Calculated properties

Ba2GaSbO6 in Fm-3m by HISS+SOC → frequency of the lowest Γ-point optical mode (negative values denote imaginary frequencies) 139.6 1/cm
BaPtZn in P63/mmc, +1% uniaxial strain along [11-20] by r2SCAN → frequency of the lowest Γ-point optical mode (negative values denote imaginary frequencies) 47.52 1/cm
InTlSe2 in R3m by r2SCAN → formation enthalpy -0.50 eV atom⁻¹
InAl2AsP2 in P3m1 by HSE06 → frequency of the lowest Γ-point optical mode (negative values denote imaginary frequencies) 60.12 1/cm
WPd3 in I4/mmm, at 5 GPa by MS2 → calculated band gap 0.00 eV
YCdCu in I4mm by PBEsol → D(E) averaged from about 0.2 eV below to about 0.2 eV above E_F 0.766 states/eV per atom, ⟨v_F⟩ 4.102 10⁵ m/s, G_VRH 27.82 GPa, Hill-averaged Young's modulus 74.32 GPa, C11 94.12 GPa, C12 59.74 GPa
zirconium disilicide (ZrSi2) in Cmcm by r2SCAN-L → mean atomic volume 16.8 Å3/atom [experiment: volume = 16.71 Å³/atom (diffraction)]
CrWMo2Pt8 in I4/mmm by r2SCAN → calculated density 18.28 g cm⁻³, average nearest-neighbour interatomic distance 2.712 Å, a 3.896 Å, c-axis length 23.80 Å, average distance d_avg from W to the 12 nearest atoms 2.713 Å, average distance d_avg from Cr to the 12 nearest atoms 2.713 Å
SnGe5S2Te4 in Cm, +2% strain along the [100] axis, no transverse cell relaxation by r2SCAN → average nearest-neighbour interatomic distance 2.692 Å, shortest center-to-vertex distance in the Te coordination polyhedron 2.775 Å, maximum first-shell Te–neighbour separation r_max 3.556 Å
MnCrAlB2 in C2/m by WC (remark: doubtful: it includes the strain energy of another functional's geometry) → formation enthalpy -0.52 eV atom⁻¹
AgCuAl in P-6m2 by r2SCAN+D3(BJ) → mean atomic volume 14.3 Å3/atom
monoclinic WO3 in P21/c, -3% uniaxial strain along [100], other dimensions held by HSE06 → frequency of the lowest Γ-point optical mode (negative values denote imaginary frequencies) 39.48 1/cm